First-principles data

spinel cadmium aluminate
functional: GGA-PBE
formation energy: -2.4 eV/atom
lab value: formation enthalpy -1917 kJ/mol (298 K, Kubaschewski's thermochemical tables)

O3-type sodium chromium disulfide (11-20) surface, 5.3 Å film
functional: GGA-PBE
largest spin moment on one atom: 2.966 μB

MnP-type NiSi (space group Pnma), (001) surface, 8.3 Å film
functional: GGA-PBEsol
surface energy: 2.1 J/m2

FePd (space group P63/mmc), (10-10) surface, 9.3 Å film
functional: GGA-PBEsol
magnetic moment: 1.6 μB/atom

Ge2NPO (010) surface (space group Cc), 12.4 Å film
functional: AM05
electron affinity: 4.1 eV

PtNi3Al4 (space group P4/mmm)
functional: GGA-PBE
lattice constant a: 2.930 Å
lattice constant c: 11.90 Å

wurtzite aluminum arsenide (space group P6_3mc)
functional: GGA-PBEsol
lattice constant a: 4.008 Å
lattice constant c: 6.587 Å
density: 3.692 g/cm³
mean distance to the nearest neighbour: 2.457 Å
mean distance from Al to its 4 nearest neighbours: 2.460 Å
lab value: AlAs (F-43m): density 3.79 g/cm³ (298 K)

wulfenite (lead molybdate) (space group I4_1/a), (001) slab, 6.0 Å film
functional: B3LYP
ionization potential: 8.1 eV

In4Ga2Se5S (space group Cm), sheet, 2 layers
functional: r2SCAN+D4
hole mass (harmonic mean over directions): 2.243 m_e

MgSiO3 (magnesium metasilicate) (space group C2/m), (100) slab, 5.2 Å film
functional: HSE06@PBE
electron affinity: 3.2 eV

Mg2VBr6 (space group P-31m), Zn substituting for Mg, 1 in 6
functional: BLYP
net spin moment of the cell: 9 μB
largest spin moment on one atom: 2.682 μB

Mg2SnSiN4 (100) surface (space group I-4), 9.4 Å film
functional: PBE+D3
electron affinity: 4.8 eV